Simulation summary

Within DFT-PBEsol, Al2PN in R3m is found to have an energy of formation of -0.70 eV per atom.
Within DFT-PBEsol, A15 Nb3Sn in Pm-3n is found to have an energy of formation of -0.22 eV per atom. As measured, NbSn0.3333 (alloy, Pm-3n) has a formation enthalpy of -21.59 kJ/mol (298 K, Knudsen effusion mass spectrometry at high temperature).
Within DFT-PBEsol, orthorhombic HfZrV2N4 in Cmmm (remark: not the ground state) is found to have an energy of formation of -1.41 eV per atom.
Within DFT-r2SCAN, Ge5C3 in P-43m is found to have an energy of formation of 0.58 eV per atom.
Within vdW-DF-C09, trigonal AlNbCP in P3m1 (remark: doubtful: it includes the strain energy of another functional's geometry) is found to have an energy of formation of -0.09 eV per atom.
tetragonal B2AsSb in P-4m2 was studied in PET-OMat-S (machine-learned potential), where its energy of formation equals 0.25 eV per atom.
Within DFT (LDA), monoclinic Ca6AsP2I3 in C2/m (remark: doubtful: it includes the strain energy of another functional's geometry) is found to have an energy of formation of -1.61 eV per atom.
Within DFT-r2SCAN, NbVN2 in P-6m2 is found to have an energy of formation of -1.27 eV per atom.